Computed values

According to rVV10+U, defect chalcopyrite manganese gallium sulfide (biaxial ε∥ = -1.5%, (001) plane) has a largest local spin magnetic moment μ_spin of 4.507 μ_B. At the SCAN level, F6MnRb2V in Fm-3m, no. 225 shows a largest local spin magnetic moment μ_spin of 4.594 μ_B. At the mTASK level, Br4I2Rb2V in C2/m, no. 12 shows a largest local spin magnetic moment μ_spin of 1.385 μ_B. At the DFT-HSE06 level, rhombohedral lanthanum iron oxide (biaxial ε∥ = -2.4%, (0001) plane) shows a largest local spin magnetic moment μ_spin of 4.169 μ_B. Measurements on unstrained LaFeO3 (orthorhombic perovskite, Pnma) find an ordered moment of 4.6 μB (for Fe). According to DFT-r2SCAN, Ba2MnO6Sn in Fm-3m, no. 225 (remark: not the ground state) has a largest local spin magnetic moment μ_spin of 2.639 μ_B. According to HISS, F6RhZn in R-3, no. 148 (biaxial ε∥ = +0.8%, (0001) plane) has a largest local spin magnetic moment μ_spin of 0.719 μ_B, an E_strained − E_unstrained of 0.178 meV atom⁻¹ and an average in-plane stress (σxx + σyy)/2 (tensile > 0) of 0.280 GPa. At the PBEsol+SOC level, Br3Cs2F3KMo in Fmm2, no. 42 shows a largest local spin magnetic moment μ_spin of 2.446 μ_B and a largest orbital moment magnitude on any atom of 0.071 μ_B. According to vdW-DF2, pyrophanite (manganese metatitanate) in R-3, no. 148 has a largest local spin magnetic moment μ_spin of 4.377 μ_B. When it is measured, the ordered moment is 4.529 μB (for Mn, 5 K, neutron powder diffraction). According to AM05+U, CrF6Sb in R-3, no. 148 (shear strain of +3% between the [1-100] and [0001] directions) has a largest local spin magnetic moment μ_spin of 2.909 μ_B. At the MS-B86bl level, Ba2LaO6Ru in P-1, no. 2 (remark: not the ground state) shows a largest local spin magnetic moment μ_spin of 2.037 μ_B. When it is measured, the ordered moment is 1.96 μB (powder, for Ru, neutron diffraction). According to DFT-r2SCAN, cubic manganese hexafluorozirconate (biaxial ε∥ = -1%, (001) plane) has a largest local spin magnetic moment μ_spin of 4.414 μ_B, an E_strained − E_unstrained of 2.232 meV atom⁻¹ and an average in-plane stress (σxx + σyy)/2 (tensile > 0) of -2.115 GPa. According to SCAN+rVV10, yttrium orthochromite in R-3c, no. 167 (at the lattice parameters of LaCrO3) has a largest local spin magnetic moment μ_spin of 2.805 μ_B. In the lab, unstrained YCrO3 (Pnma) shows an ordered moment of 2.96 μB (for Cr, 4.2 K).